Benchmark for CH8CuN2O5P2 (C2/c)

### Volume
| source | value | notes |
|---|---|---|
| measured | 10.03 Å³/atom | 293 K, diffraction |
| measured | 9.81 Å³/atom | 100 K, diffraction |
| measured | 9.72 Å³/atom | 15 K, diffraction |
| r²SCAN+rVV10 | 9.29 Å³/atom | calculated |